Computed values

[r²SCAN] β-cristobalite SiO2 (No. 122), sheared by +2.4% between the [110] and [001] axes: lowest optical phonon at the zone centre (negative if imaginary) = 135.2 cm⁻¹, mean lattice thermal conductivity at 300 K = 11.06 W/(m K) [expt.: unstrained SiO2 (amorphous, vitreous silica): thermal conductivity 1.38 W/(m K) (298 K)]
[rigid-ion Morse (force field)] Ni2SiO4 spinel, biaxially strained by +0.8% in the (110) plane: volume = 10 Å³ per atom [expt.: unstrained Ni2SiO4 (Fd-3m): volume 9.30 Å³/atom (296 K, diffraction)]
[r²SCAN] Al2Nb (No. 191): density of states within about 0.2 eV of the Fermi level = 0.603 states/eV per atom, mean Fermi velocity = 4.150 10⁵ m/s
[TASK] Sn2CuAu2Co (No. 71), uniaxial strain ε = +0.75% along [100] (remark: not the ground state; doubtful: the run may have ended in a false, metastable or unconverged electronic or spin state): net moment = 0.2 μB per atom
[r²SCAN] ZnHf2N (No. 166), biaxially strained by -2.4% in the (0001) plane (remark: without LO-TO splitting): top optical phonon = 552 cm⁻¹
[GGA-PBEsol] Mg2AlNbO6 (R3): volume = 10 Å³ per atom
[TASK] RhNaRb2Br6 (No. 164): calculated band gap = 2.0 eV
[GGA-PBEsol] BaLiP (No. 129): elastic constant C44 = 19.38 GPa, Poisson's ratio (Hill average) = 0.247, longitudinal speed of sound in a polycrystal = 4.180 km/s, transverse speed of sound in a polycrystal = 2.423 km/s, elastic Debye temperature = 279.0 K